According to HSE06 hybrid DFT, an isolated sheet of ordered W0.5Mo0.5SSe (biaxial strain ε_∥ = +0.8%) has a calculated VBM–CBM gap of 2.06 eV.

At the HSE06@PBE level, an isolated sheet of ordered MoTe1.5S0.5 (biaxial strain ε_∥ = +4.8%) (remark: doubtful) shows an ionization energy of 4.79 eV.

At the HSE06@PBE level, Y2S2Te in I41md shows a calculated VBM–CBM gap of 2.77 eV.

At the rev-vdW-DF2 level, PbO-type FeTe shows a ΔE_f of -0.04 eV atom⁻¹.

At the rev-vdW-DF2 level, Ga3Al3N4Sb2 in P3m1 (at 8 GPa) shows an average DOS within approximately ±0.4 eV of the Fermi level of 0.217 states/eV per atom.

At the MACE-MPA-0 (machine-learned potential) level, ordered Sn0.5Ge0.25Si0.25 in P21/m shows a minimum optical phonon frequency ω_min at the Γ point (imaginary modes negative) of 38.97 cm⁻¹.

At the PET-MAD-S 1.6 (machine-learned potential) level, CuAu-I Ga0.5Al0.5As (remark: without LO-TO splitting) shows a highest phonon wavenumber at q = 0 (without LO–TO splitting) of 368 cm⁻¹.

According to DFT (PBEsol), ε-In2S3 (under biaxial strain of +3% in the (11-20) plane) has a lattice parameter a of 6.667 angstrom, a cell length c of 18.11 angstrom, a crystallographic density D_x of 4.804 g/cm³, a nearest-neighbor distance averaged over all atoms of 2.559 angstrom, a smallest first-neighbour distance of sulfur of 2.546 angstrom and a first-shell S bond distance (max.) of 2.758 angstrom. Experimentally, unstrained In2S3 (R-3c) has a = 6.561, c = 17.57 Å (diffraction). Experimentally, unstrained In2S3 (β, I41/amd) has a density of 4.613 g/cm³ (single crystal).

According to DFT (PBEsol), ordered Ta0.5Nb0.5N in C2 has a calculated VBM–CBM gap of 0.44 eV.

According to r2SCAN meta-GGA, Al2ScYO6 in P-3m1 has a minimum optical phonon frequency ω_min at the Γ point (imaginary modes negative) of 127.2 cm⁻¹.

At the SCAN level, ZrAl2SrO6 in R32 shows an effective mass of electrons of 1.44 m_e.

According to MACE-MPA-0 (machine-learned potential), InCuCo in P3m1 (under biaxial strain of +1% in the (0001) plane) has an energy relative to the unstrained structure of 2.313 meV atom⁻¹ and a direction-averaged in-plane stress σ_ip (positive for tension) of 2.528 GPa.